- CuAu-ordered Ga2PAs (P-4m2), -2% biaxial strain in the (001) plane: SevenNet-0 (machine-learned potential) (remark: without LO-TO splitting) highest zone-center phonon 326 cm-1
- layered lithium niobite, (0001) in-plane biaxial strain of +1%: GGA-PBEsol (remark: without LO-TO splitting) highest zone-center phonon 691 cm-1
- trigonal MnWPAs (P3m1): MACE-MPA-0 (machine-learned potential) (remark: not the ground state; without LO-TO splitting) highest zone-center phonon 352 cm-1
- ScBN2 (R-3m): SevenNet-0 (machine-learned potential) (remark: without LO-TO splitting) highest zone-center phonon 946 cm-1
- zinc-blende InP (F-43m): DFT-LDA (remark: without LO-TO splitting) highest zone-center phonon 302 cm-1 [measured: highest zone-centre phonon = 308.2 cm⁻¹ (zincblende, 4.2 K, quoted from earlier work)]
- TaNb3As2N2 (Pmm2): PET-OMat-S (machine-learned potential) (remark: without LO-TO splitting) highest zone-center phonon 511 cm-1
- Zn2TeS (P4/mmm): DFT-LDA (remark: without LO-TO splitting) highest zone-center phonon 197 cm-1
- hexagonal ZIS (P63mc), uniaxial strain ∥ [1-100]: -3%: PBE+D3(BJ) (remark: without LO-TO splitting) highest zone-center phonon 372 cm-1
- antiperovskite Ca3NSb: DFT-LDA (remark: without LO-TO splitting) highest zone-center phonon 342 cm-1
- tetragonal Ba2TiTaO6 (P4/mmm): PW91 (remark: without LO-TO splitting) highest zone-center phonon 580 cm-1
- ScPb2TaO6 (P4/mmm), started as P4/mmm: SevenNet-l3i5 (machine-learned potential) (remark: without LO-TO splitting) highest zone-center phonon 728 cm-1 [measured: ScPb2TaO6 (Fm-3m): highest zone-centre phonon = 830 cm⁻¹ (Raman scattering)]
- zinc-blende mercuric selenide (F-43m), +4.5% biaxial strain in (001), no Poisson relaxation: MACE-MPA-0 (machine-learned potential) (remark: without LO-TO splitting) highest zone-center phonon 82 cm-1 [measured: unstrained HgSe (F-43m): highest zone-centre phonon = 133 cm⁻¹ (90 K, Raman scattering)]
- β-Mg3As2 (P-3m1), +2% biaxial strain in the (10-10) plane: GGA-PBEsol (remark: without LO-TO splitting) highest zone-center phonon 283 cm-1
- orthorhombic SnPdS2 (Imma): SevenNet-0 (machine-learned potential) (remark: without LO-TO splitting) highest zone-center phonon 332 cm-1
- monoclinic PtPdTi2Ge4 (Pm): PET-OMat-S (machine-learned potential) (remark: without LO-TO splitting) highest zone-center phonon 273 cm-1
- cubic cesium calcium hydride (CsCaH3) (Pm-3m), +2% biaxial strain in (111), no Poisson relaxation: DFT-LDA (remark: without LO-TO splitting) highest zone-center phonon 1046 cm-1
- Li2Ag3 (I4/mmm): GGA-PBEsol (remark: without LO-TO splitting) highest zone-center phonon 356 cm-1
- B3 aluminium phosphide: GGA-PBE (remark: without LO-TO splitting) highest zone-center phonon 428 cm-1 [measured: zone-centre TO phonon = 54.5 meV, or 440 cm⁻¹ (zincblende)]
- trigonal SnSi2CGe2 (P3m1): PET-MAD-S 1.6+D3(BJ) (machine-learned potential) (remark: without LO-TO splitting) highest zone-center phonon 749 cm-1
- TlGaPAs (Pmm2), +2% uniaxial strain along [001], other dimensions held: GGA-PBEsol (remark: without LO-TO splitting) highest zone-center phonon 302 cm-1
- carbon (C), two-dimensional (2D) nanosheet, biaxial strain ε∥ = -1.6%: r²SCAN (remark: without LO-TO splitting) highest zone-center phonon 1693 cm-1
- monoclinic Fe2Pt3Ni3 (C2/m): MACE-MPA-0 (machine-learned potential) (remark: without LO-TO splitting) highest zone-center phonon 266 cm-1
- orthorhombic NbMo3 (Cmmm): SevenNet-l3i5 (machine-learned potential) (remark: without LO-TO splitting) highest zone-center phonon 222 cm-1
- monoclinic LiSbSe2 (Cm): MACE-MPA-0+D3(BJ) (machine-learned potential) (remark: without LO-TO splitting) highest zone-center phonon 201 cm-1